{"formula": "monoclinic Rb2Mn2FeO4", "sg": "C2/c, monoclinic", "xc": "DFT-r2SCAN", "largest on-site spin moment [μB]": 4.370}
{"formula": "monoclinic Rb2TaVO6", "sg": "C2/m, monoclinic", "xc": "PBE+U", "largest on-site spin moment [μB]": 0.000}
{"formula": "cubic NiZrF6", "sg": "Fm-3m, cubic", "xc": "WC", "largest on-site spin moment [μB]": 1.737}
{"formula": "trigonal LiMnInF6", "sg": "P321, trigonal", "xc": "DFT-r2SCAN", "largest on-site spin moment [μB]": 4.640}
{"formula": "monoclinic KFeV2O7", "sg": "P2/c, monoclinic", "xc": "PBE+U", "largest on-site spin moment [μB]": 4.280}
{"formula": "KLaCrO3", "sg": "C2", "case": "+0.8% biaxial strain in the (001) plane", "xc": "DFT-HSE06", "largest on-site spin moment [μB]": 2.756}
{"formula": "LaEuO3", "sg": "P3m1", "xc": "DFT-PBEsol", "largest on-site spin moment [μB]": 6.036}
{"formula": "monoclinic NbTi3O8", "sg": "C2/m, monoclinic", "xc": "DFT-PBE", "largest on-site spin moment [μB]": 0.098}
{"formula": "KNaMn2F7", "sg": "Imma", "xc": "DFT-r2SCAN", "largest on-site spin moment [μB]": 4.460}
{"formula": "orthorhombic SrCo4Pb2", "sg": "Fmmm, orthorhombic", "xc": "DFT-PBE", "largest on-site spin moment [μB]": 1.520}
{"formula": "LaYMn2O6", "sg": "P-3m1", "xc": "DFT-HSE06", "largest on-site spin moment [μB]": 3.233}
{"formula": "hexagonal GdCuSn", "sg": "P6_3mc, hexagonal", "case": "-1% strain applied along the [1-100] axis", "xc": "DFT-PBE", "largest on-site spin moment [μB]": 6.804, "E_strained − E_unstrained [meV per atom]": 0.870, "uniaxial stress σ (positive in tension) [GPa]": -1.172, "expt.": "unstrained GdCuSn (P63mc): ordered moment 6 μB (polycrystal, for Gd, 4 K, neutron powder diffraction)"}
{"formula": "monoclinic ZnMnTe2", "sg": "Cm, monoclinic", "xc": "DFT-HSE06", "largest on-site spin moment [μB]": 4.399}
{"formula": "rhombohedral PbFe2TiO6", "sg": "R3, rhombohedral", "xc": "DFT-PBE", "largest on-site spin moment [μB]": 3.720}
{"formula": "orthorhombic MgFeF4", "sg": "Cmmm, orthorhombic", "case": "-2.25% strain applied along the [001] axis", "xc": "B3LYP", "largest on-site spin moment [μB]": 3.732}
{"formula": "tetragonal Y4Mn3Ga16", "sg": "P4/mmm, tetragonal", "xc": "DFT-PBE", "largest on-site spin moment [μB]": 2.230}